Calculated properties

Experimentally, AlP (zincblende, F-43m) has a smallest direct gap of 3.63 eV (4 K, optical). 2H-AlP was studied in DFT-HSE06, where its theoretical minimum direct band gap equals 3.235 eV.
Within DFT-PBE, Co3Ni5B4 (space group Amm2) (at 4 GPa) is found to have an average DOS within approximately ±0.4 eV of the Fermi level of 0.900 states/eV per atom, a spin polarisation near the Fermi level of -19.33 % and a highest spin moment of any atom of 0.608 Bohr magnetons.
Within rev-vdW-DF2, WNbS2Te2 (space group P-6m2) (-3.6% biaxial strain in the (0001) plane) is found to have an average volume per atom of 21 Å3/atom.
Within DFT-PBEsol, SnNi2Sc2S (space group R3m) (+2% biaxial strain in the (0001) plane, other dimensions held) is found to have a mean nearest-neighbour distance of 2.459 Å, a minimum distance from S to its nearest neighbors of 2.336 Å and a longest S–neighbour distance in the first coordination sphere of 3.011 Å.
Within DFT-PBE, MoNbTi2O8 (space group Pm) (remark: doubtful) is found to have an average DOS within approximately ±0.4 eV of the Fermi level of 0.386 states/eV per atom and a highest spin moment of any atom of 1.014 Bohr magnetons.
Within SevenNet-0 (machine-learned potential), Fe3Mo3ZrSi6 (space group Cmm2) (at 5 GPa) (remark: not the ground state) is found to have an average volume per atom of 14 Å3/atom.
Within DFT-r2SCAN, Be2MgP2 (space group P-3m1) (-1.6% uniaxial strain along [11-20]) is found to have a theoretical minimum direct band gap of 2.986 eV.
Pb3Ge5 (space group Cm) was studied in DFT-PBEsol, where its crystal density equals 7.476 g/cm^3, its mean nearest-neighbour distance equals 2.635 Å, its unit-cell edge length a equals 14.47 Å, its unit cell dimension b equals 3.809 Å, its c equals 9.078 Å and its lattice angle β of the conventional cell equals 119.0 degrees.
filled skutterudite Fe4CaSb12 was studied in DFT-r2SCAN (remark: doubtful: it includes the strain energy of another functional's geometry), where its E_form equals -0.1 eV atom⁻¹.
As measured, unstrained VBiO4 (dreyerite, I41/amd) has a density of 6.25 g/cm³ (X-ray). As measured, unstrained VBiO4 (dreyerite, zircon type, I41/amd) has a = 7.303 Å (single crystal, X-ray diffraction). Within DFT-PBE, tetragonal zircon VBiO4 (-2.4% uniaxial strain along [110]) is found to have a unit-cell edge length a of 7.379 Å, a c of 6.491 Å, a crystal density of 6.093 g/cm^3, a mean nearest-neighbour distance of 1.843 Å, a minimum distance from V to its nearest neighbors of 1.729 Å and a longest V–neighbour distance in the first coordination sphere of 1.729 Å.
Within DFT-PBEsol, GaIn3PAs3 (space group Pmm2) (+1.5% uniaxial strain along [100]) is found to have a unit-cell edge length a of 4.253 Å, a unit cell dimension b of 4.187 Å, a c of 11.80 Å, a crystal density of 5.293 g/cm^3, a mean nearest-neighbour distance of 2.549 Å and a minimum distance from Ga to its nearest neighbors of 2.491 Å.
Within DFT-PBEsol, TaZrSiGe (space group Pmm2) is found to have an average DOS within approximately ±0.2 eV of the Fermi level of 0.433 states/eV per atom.
Ir2PtNiSi4 (space group Pm) (-1.2% uniaxial strain along [100]) was studied in PET-OMat-S (machine-learned potential), where its average volume per atom equals 14 Å3/atom.
SrH2 (space group Fm-3m) was studied in HSE06@PBE, where its theoretical band gap equals 1.8 eV.
Cr4NiMgO8 (space group F-43m) (+1.2% biaxial strain in the (111) plane) was studied in DFT-PBEsol, where its average in-plane stress (tensile positive) equals 4.161 GPa.
AlGaBN3 (space group Cm) was studied in rev-vdW-DF2, where its unit-cell edge length a equals 14.52 Å, its unit cell dimension b equals 2.885 Å, its c equals 8.209 Å, its crystal density equals 3.315 g/cm^3, its mean nearest-neighbour distance equals 1.632 Å and its lattice angle β of the conventional cell equals 119.4 degrees.
When SrO (Fm-3m) is measured, the volume is 17.01 Å³/atom (diffraction). Within rigid-ion Morse (force field), rock-salt SrO (space group Fm-3m) is found to have an average volume per atom of 17 Å3/atom.
Cd3MgS4 (space group Amm2) was studied in PET-MAD-S 1.6 (machine-learned potential), where its average volume per atom equals 25 Å3/atom.
YSc3P4 (space group R-3m) was studied in PET-OMAD-S (machine-learned potential), where its c44 equals 81.67 GPa, its isotropic Poisson ratio (VRH) equals 0.221, its isotropic aggregate VP equals 6.780 km/s, its S-wave velocity of the polycrystalline material equals 4.056 km/s and its Debye temperature ΘD from the average sound velocity equals 500.4 K.
AlScBi2O6 (space group P4/mmm) (at 16 GPa) was studied in TPSS (remark: doubtful), where its harmonic average of the effective mass of holes over crystal directions equals 1.272 mₑ.
BiSbSeTe2 (space group C2/m) (+1.6% biaxial strain in the (100) plane, other dimensions held) was studied in GLLB-SC, where its theoretical minimum direct band gap equals 0.378 eV.
MnFe2NiGe2 (space group P3m1) was studied in MACE-MPA-0 (machine-learned potential), where its E_form equals -0.2 eV atom⁻¹.
CdCoF4 (space group Cmmm) (spins alternating (010) planes) was studied in DFT-PBEsol, where its magnetic moment equals 0.0 μB/atom.
Within PBE+SOC, Pd6GeSi2 (space group P-62m) is found to have a theoretical band gap of 0.0 eV.